MACE-MPA-0 (machine-learned potential) gives tetragonal CrAu2 (I4/mmm) a shear modulus (Hill average) of 37.08 GPa, a Young's modulus (Hill average) of 100.5 GPa and a Poisson's ratio (Hill average) of 0.355. MGGAC predicts that Ba2Mg4PbSn3 (P-4m2) (on the lattice of Ba2Mg4GaSn3) has a density of states within about 0.2 eV of the Fermi level of 0.115 states/eV per atom. DFT (LDA) gives Au6InSn (Cmmm) a density of states within about 0.4 eV of the Fermi level of 0.336 states/eV per atom. DFT-r2SCAN gives Ba3CaAg4Se2Te2F4 (I4mm) (+2.4% biaxial strain in the (001) plane, other dimensions held) a calculated band gap of 1.41 eV. PBEsol+SOC predicts that cubic Cs2UI6 (Fm-3m) (remark: doubtful) has a density of states within about 0.2 eV of the Fermi level of 0.737 states/eV per atom. DFT (LDA) gives monoclinic C10H4Cl2N4S4 (P2_1/c) (remark: doubtful: it includes the strain energy of another functional's geometry) a formation energy of 0.01 eV/atom. r2SCAN+SOC predicts that tetragonal WCr2PtN (P4/mmm) has a density of states within about 0.4 eV of the Fermi level of 0.733 states/eV per atom, a largest spin moment on one atom of 2.466 μB and a largest orbital moment on one atom, in size of 0.010 μB. DFT-PBEsol gives cubic Ti4B3C (Pm-3m) (at the lattice parameters of Hf4B3C) a density of states within about 0.2 eV of the Fermi level of 0.623 states/eV per atom. DFT-PBEsol gives tetragonal ScTe4 (P4/mcc) an elastic constant C44 of 11.81 GPa, a Poisson's ratio (Hill average) of 0.226, a longitudinal speed of sound in a polycrystal of 3.060 km/s, a transverse speed of sound in a polycrystal of 1.821 km/s and an elastic Debye temperature of 193.2 K. DFT-PBEsol gives Ti4RhCu (Cmmm) (on the lattice of Hf4RhCu) a density of states within about 0.2 eV of the Fermi level of 0.770 states/eV per atom. In experiments on C12H12CrO6 (R3) at ambient pressure, a = 12.698, c = 6.858 Å (293 K, diffraction). r2SCAN+D3(BJ) gives rhombohedral C12H12CrO6 (R3) (external pressure of 0.5 GPa) a lattice constant a of 12.20 Å, a lattice constant c of 6.719 Å, a density of 1.751 g/cm³, a mean distance to the nearest neighbour of 1.136 Å, a shortest distance from H to its first shell of neighbours of 0.986 Å and a longest distance from H to its first shell of neighbours of 1.093 Å. PET-OMat-S (machine-learned potential) gives orthorhombic Nb11V (Cmmm) a formation energy of 0.02 eV/atom.